DFT results

[r2SCAN+D3(BJ)] CdSe [P63/mmc], started as NiAs type: volume = 22.9 Å³ per atom; vs lab value: CdSe (P63mc): volume = 28.05 Å³/atom (diffraction)
[DFT (r2SCAN)] NaLu2NbO6 [R3], R3 order with 25% unlike pairs: volume = 12.9 Å³ per atom
[hybrid DFT (HSE06)] Ga4B3As7 [R3m], -1% biaxial strain in the (0001) plane: volume = 18.4 Å³ per atom
[DFT (PBEsol)] cubic perovskite SrFeO3 [No. 221], +1% equibiaxial strain in (001): volume = 11.1 Å³ per atom